1. CdSnO2 (space group Pm), neutral Cd vacancy (site 3 of 3), 24-atom cell: LDA computed largest gap near EF 0.495 eV, computed E_LUMO − E_HOMO 0.495 eV
2. ZnAl2O4 spinel (space group Fd-3m), Ag substituting for Al, 25% Ag: HSE (remark: doubtful: a missing or small moment may come from starting with too little spin, or none) computed largest gap near EF 2.715 eV, computed E_LUMO − E_HOMO 0.000 eV
3. wolframite-type NiMoO4 (space group P2/c), Zn substituting for Ni, 1 in 4: HSE (remark: not the ground state) computed largest gap near EF 3.190 eV, computed E_LUMO − E_HOMO 3.190 eV, total magnetization of the cell 6 μB, highest spin moment of any atom 1.735 μB [experimental value: undoped NiMoO4 (P2/c): band gap 1.7 eV (polycrystal, 295 K, optical reflectance edge)]
4. chalcopyrite ZnSnAs2 (space group I-42d): HSE computed largest gap near EF 0.692 eV, computed E_LUMO − E_HOMO 0.692 eV [experimental value: band gap 0.73 eV]
5. Sn2SiGeO8 (space group C2), neutral Ge-on-Sn antisite, 24-atom cell: HSE06@PBE computed largest gap near EF 4.702 eV, computed E_LUMO − E_HOMO 4.702 eV
6. Mg2MnI6, neutral Mn-site vacancy in a sheet, periodic cell with 36 atoms: HISS computed largest gap near EF 4.339 eV, computed E_LUMO − E_HOMO 0.123 eV, total magnetization of the cell 13 μB, highest spin moment of any atom 4.698 μB
7. HfGe2SiO8 (space group C2/m, #12), neutral Si antisite on the Ge site, periodic cell with 24 atoms: r2SCAN50 computed largest gap near EF 8.069 eV, computed E_LUMO − E_HOMO 8.069 eV
8. ZnN6 (space group C2), Au substituting for Zn, 25% Au: HISS computed largest gap near EF 2.223 eV, computed E_LUMO − E_HOMO 2.026 eV, total magnetization of the cell 1 μB, highest spin moment of any atom 0.498 μB